LaOs3Si2 (P6/mmm), -1% uniaxial strain parallel to [11-20]; DFT-PBEsol; cell length c: 3.761 Å; mass per unit volume: 12.79 g/cm^3; average nearest-neighbor distance ⟨dNN⟩: 2.584 Å; shortest La nearest-neighbour distance: 3.177 Å; distance from La to its farthest first-shell neighbor: 3.761 Å; avg. transverse strain εT: 0.372 %
HfGe2NbO8 (C222), +2.4% uniaxial strain parallel to [010]; DFT-PBE; mean atomic volume: 13.0 A^3/atom
TiSn3Se8 (C2/m), under biaxial strain of +1% in the (100) plane; DFT (LDA) (remark: doubtful); mean density of states in a window of roughly ±0.4 eV centred on EF: 0.263 states/eV per atom
GeSnO4 (P63mc), same cell size and shape as GeTiO4; DFT-PBEsol (remark: without LO-TO splitting); highest Γ-point phonon frequency: 1169 cm⁻¹
Pb2HfRuO6 (P4/mmm), under 3 GPa pressure; DFT-PBE; mean density of states in a window of roughly ±0.2 eV centred on EF: 0.319 states/eV per atom; near-EF spin polarization: -24.99 %; max. atomic spin moment ms: 0.918 Bohr magnetons
GaNi3 (Pm-3m); WC; magnetic moment: 0.16 μB/atom; vs expt.: GaNi3 (Pm-3m): saturation moment per atom = 0.029 μB (doped with 0.1 at.% Fe; printed per Fe atom, magnetization)
MnFe3B4 (Pm); MACE-MPA-0 (machine-learned potential); softest optical mode frequency at q = 0 (negative if unstable): 172.1 cm⁻¹
LaCuTa2O7 (I-4m2); SevenNet-l3i5 (machine-learned potential); bulk modulus: 114 GPa
BaCO3 (barium carbonate) (P63/mmc); SevenNet-l3i5 (machine-learned potential); formation enthalpy: -2.20 eV atom⁻¹; vs expt.: BaCO3 (witherite, Pnma): formation enthalpy = -291.3 kcal/mol, or -2.526 eV/atom (single crystal, 298 K)
Ti2S3O (Amm2), +0.8% uniaxial strain parallel to [010]; DFT (LDA) (remark: doubtful: it includes the strain energy of another functional's geometry); elastic strain energy: 2.171 meV atom⁻¹
SnTe2 (tin ditelluride) (Fd-3m), under biaxial strain of -1.5% in the (001) plane; DFT (LDA) (remark: doubtful); elastic strain energy: 1.988 meV atom⁻¹
K2TaBiO6 (Fm-3m); DFT-r2SCAN; mean atomic volume: 13.5 A^3/atom
WN2 (tungsten dinitride) (P-6m2); DFT-r2SCAN; static dielectric constant ε0: 13.3
Au5Sn (R32), -3% uniaxial strain along [1-100]; SCAN; theoretical energy gap: 0.00 eV; vs expt.: unstrained Au5Sn (R32): band gap = 0 eV (a metal, no gap)
matlockite-type SrFCl (P4/nmm), +3% uniaxial strain along [100]; DFT-PBEsol; softest optical mode frequency at q = 0 (negative if unstable): 101.5 cm⁻¹; relative permittivity εr (electronic contribution, averaged over directions): 2.975; isotropically averaged refractive index n(λ → ∞): 1.725; vs expt.: unstrained SrFCl (P4/nmm): electronic permittivity = 2.645 (along c), refractive index = 1.627 (at 589 nm, least principal value)
Ti2TaMoAl12 (P4/mmm); DFT-PBE; mean density of states in a window of roughly ±0.4 eV centred on EF: 0.337 states/eV per atom
VSeTe (P-6m2); r²SCAN+rVV10 (remark: doubtful: it includes the strain energy of another functional's geometry); formation enthalpy: -0.57 eV atom⁻¹
SnPtS4 (P2/m), under biaxial strain of +1% in the (001) plane; PBE+D3(BJ); electron effective mass m*: 0.50 m_0
Ga2Sb4Te9, two-dimensional crystal; DFT-PBEsol; average nearest-neighbor distance ⟨dNN⟩: 2.849 Å; thickness excluding van der Waals radii: 7.666 Å; lattice constant a: 4.112 Å; lattice constant b: 21.48 Å; mean Ga-site bond distance (CN = 6): 2.952 Å
Hg4MgSeTe4 (I-4); SevenNet-l3i5 (machine-learned potential); elastic stiffness coefficient c44: 17.83 GPa; Poisson's ratio from the Hill-averaged bulk and shear moduli: 0.348; speed of sound (longitudinal, polycrystalline): 2.792 km s⁻¹; vt (polycrystal): 1.349 km s⁻¹; θD from elastic constants: 137.7 K
Sc3In2AlN6 (P3m1), under biaxial strain of +1.5% in the (0001) plane, other dimensions fixed; DFT-PBE; theoretical energy gap: 0.78 eV
Li2TaNbO6 (C2), -0.5% uniaxial strain along [010]; SevenNet-l3i5+D3(BJ) (machine-learned potential); mean atomic volume: 11.9 A^3/atom
α-silicon nitride (P31c); DFT-PBEsol; formation enthalpy: -1.22 eV atom⁻¹; vs expt.: formation enthalpy = -828.9 kJ/mol (α)
InAl4P5 (R3m), -2% uniaxial strain parallel to [0001]; SCAN; electron effective mass m*: 0.35 m_0